First-principles data

| Compound | Symmetry | Theory | Result | experiment |
|---|---|---|---|---|
| KGaSn2Se6 | P1, triclinic | r2SCAN+rVV10 | volume per atom 29.7 Å³ per atom | - |
| RaTiO3 | Cmcm, orthorhombic | r2SCANh | theoretical energy band gap 4.39 eV | - |
| BiMnO3 | Pnma, orthorhombic | r2SCAN+U+rVV10 | highest magnetic moment on any atom 3.39 μB; saturation magnetic polarisation Js 0.77 T; FM stabilisation energy against the most favourable competing order 11 meV per magnetic atom | BiMnO3 (monoclinic distorted perovskite, C2/c): saturation moment per atom 0.784 μB (magnetization); BiMnO3 (monoclinic perovskite, C2): ordered moment 3.2 μB (for Mn, 20 K, neutron powder diffraction) |
| Mg2Ag3 | P42/m, tetragonal | r2SCAN meta-GGA | formation energy per atom -0.13 eV atom⁻¹ | - |
| TiSn2O4 | P21/c, monoclinic | r2SCAN+rVV10 | net spin moment 0.00 μB/atom | - |
| CoTeO4 | I41md, tetragonal | r2SCAN+U | current spin polarization P (maximized over direction) 0.0 %; maximal altermagnetic spin-splitting energy 0.00 eV; average altermagnetic spin splitting 0.000 eV; altermagnetic (AM) stabilisation energy ΔE = min(E_non-AM) − min(EAM) -1.8 meV per magnetic atom | - |
| BiCr2Te4 | P2/m, monoclinic | r2SCAN meta-GGA | highest magnetic moment on any atom 3.71 μB; saturation magnetic polarisation Js 0.39 T; abs((N_↑ − N_↓)/(N_↑ + N_↓)) at EF 100 %; FM stabilisation energy against the most favourable competing order 90 meV per magnetic atom | - |
| Hf3Tl | R3m, rhombohedral | r2SCAN meta-GGA | mass per unit volume 13.52 g/cm^3; formation energy ΔEcp relative to the most competing phases 48 meV/atom; cohesive energy per atom 5.27 eV atom⁻¹; total density of states (TDOS) at EF 0.69 per eV per atom | - |
| CsAu2N | Fd-3m | HSE06 hybrid DFT | theoretical smallest direct band-gap energy Eg,dir 2.60 eV | - |
| KTlAu2Se4 | P4/m, tetragonal | r2SCAN+rVV10 | mass per unit volume 7.37 g/cm^3; cohesive energy per atom 3.18 eV atom⁻¹ | - |
| RbPb2ClF4 | P4mm, tetragonal | HSEsol | volume per atom 20.4 Å³ per atom | - |
| ordered Rb1.5Na0.5WO4 | P-3m1, trigonal | HSE06 hybrid DFT | theoretical energy band gap 6.39 eV | - |